DFT results

We ran BLYP on MgScS2I [I-4m2] (+0.75% biaxial strain in the (001) plane) and found that its volume is 28.6 Å³/atom. We ran EAM (force field) on TaWNi6 [P-6m2] and found that its volume is 11.8 Å³/atom. When Ni is calculated with DFT-PBE, the volume is 10.9 Å³/atom. Measurements on Ni (Fm-3m) find a volume of 10.94 Å³/atom (293 K, diffraction). We ran SevenNet-l3i5 (machine-learned potential) on TaNbC [P3m1] and found that its volume is 14.2 Å³/atom. When In3Te2S [P-3m1] (under biaxial strain of -0.75% in the (0001) plane) is calculated with DFT-r2SCAN, the volume is 27.5 Å³/atom. We ran CHGNet 0.3.0+D3(BJ) (machine-learned potential) on β-Li2BeSiO4 (uniaxial strain ∥ [010]: +1.5%) and found that its volume is 8.8 Å³/atom. In the lab, unstrained Li2BeSiO4 (Pc) shows a volume of 8.88 Å³/atom (diffraction). When ScInAl2O6 [R3] (under biaxial strain of -3% in the (0001) plane) is calculated with PET-OMAD-S (machine-learned potential), the volume is 9.6 Å³/atom. We ran PBE+D3(BJ) on InAlSe2 [Cm] (uniaxial strain ∥ [100]: -1%) and found that its volume is 24.0 Å³/atom.